## 3R-LaCuO2, [11-20] axis strained by +3%, remaining dimensions unchanged
r2SCAN results
remark: without LO-TO splitting
highest optical phonon frequency at Γ: 636 cm^-1
experiment: unstrained LaCuO2 (3-layer polytype, R-3m): highest zone-centre phonon = 652 cm⁻¹ (powder, Raman)

## LaAu2InO4 (P-3m1, trigonal)
PBEsol results
remark: without LO-TO splitting
highest optical phonon frequency at Γ: 659 cm^-1